Calculated properties

According to HISS, a selenium substitutional on oxygen (Se(O)) (2-fold site) in Ag3AsO4 (space group P-1, triclinic) (1 out of 16) has a computed widest gap in the density of states around EF of 2.106 eV and a computed E_LUMO − E_HOMO of 2.106 eV. In the lab, Ag3AsO4 (P-43n) shows an optical gap of 1.55 eV (from a Tauc plot for direct transitions, at an unstated temperature, by diffuse reflectance, on a powder). At the PBEsol level, a cobalt substitutional on iron (Co(Fe)) in LiMgFeO3 (space group C2, monoclinic) (1 out of 8) shows a computed widest gap in the density of states around EF of 0.344 eV and a computed E_LUMO − E_HOMO of 0.000 eV. According to HSE12, a neutral P-on-In antisite (site 6 of 7) in In7P3AsSb3 (space group Cm) (42-atom cell) has a computed widest gap in the density of states around EF of 0.239 eV and a computed E_LUMO − E_HOMO of 0.239 eV. According to sX-LDA, a neutral sulfur vacancy defect (Vac(S)) in Sn2SSe3 (space group Pmn21, orthorhombic) (24-atom supercell) has a computed widest gap in the density of states around EF of 0.324 eV and a computed E_LUMO − E_HOMO of 0.324 eV. According to HSE06, InAl4BAs6 (space group P3m1) (remark: doubtful) has a computed widest gap in the density of states around EF of 0.308 eV. According to HISS, a phosphorus substitutional on copper (P(Cu)) in stannite-type Cu2ZnSnS4 (1 out of 8) has a computed widest gap in the density of states around EF of 0.479 eV and a computed E_LUMO − E_HOMO of 0.479 eV. According to PBEsol, a lead substitutional on gold (Pb(Au)) in Rb2AgAuH6 (space group I4/mmm, tetragonal) (1 out of 4) (remark: doubtful) has a computed widest gap in the density of states around EF of 0.231 eV. According to r²SCAN, NaBa4B3N6 (space group Im-3m, cubic) has a computed widest gap in the density of states around EF of 2.584 eV and a computed E_LUMO − E_HOMO of 2.584 eV.